Calculated properties

Formula, Space group, observed, Functional, Result
BaPdAl4, Pmma, -, r²SCAN, elastic shear modulus 37.2 GPa; Young's modulus (Y) 91.4 GPa; Poisson's ratio 0.23; D_calc 4.43 g/cm^3; incompressibility K 53.3 GPa; universal anisotropy 0.59
AcCdBiO, P4/nmm, -, r2SCAN+rVV10, convex hull distance ΔE_hull 0.0 meV/atom; cohesive energy 4.51 eV per atom; D_calc 9.40 g/cm^3; formation energy E_f calculated with spin–orbit coupling (SOC) -1.854 eV per atom
Sc3Pd4Sn, P4/mmm, -, r²SCAN, average Bader volume of Sc 10.7 Å^3; average Bader volume of Pd 22.4 Å^3; average Bader volume of Sn 20.5 Å^3
Zr5AlSb3, P63/mcm, -, r²SCAN, electronic density of states N(EF) with SO coupling 0.43 per eV per atom
BaCa3Ni, Pmn21, -, r2SCAN+rVV10, real part of the dielectric function at 633 nm -7.5; imaginary part of the dielectric function at 633 nm 10
C12H12CuN2O8, P-1, -, r2SCAN+rVV10, C 2p electron count per atom (filled states) 2.4; DOS-weighted average of E − E_VBM over occupied C 2p states -5.61 eV; O 2p electron count per atom (filled states) 4.8; DOS-weighted average of E − E_VBM over occupied O 2p states -4.42 eV
Cs2TiF6, P-3m1, "volume = 18.59 Å³/atom (295 K, diffraction)", r²SCAN, cell volume per atom 18.4 Å3/atom
MgTi4Ni5, P4/mmm, -, r²SCAN, calculated Eg 0.00 eV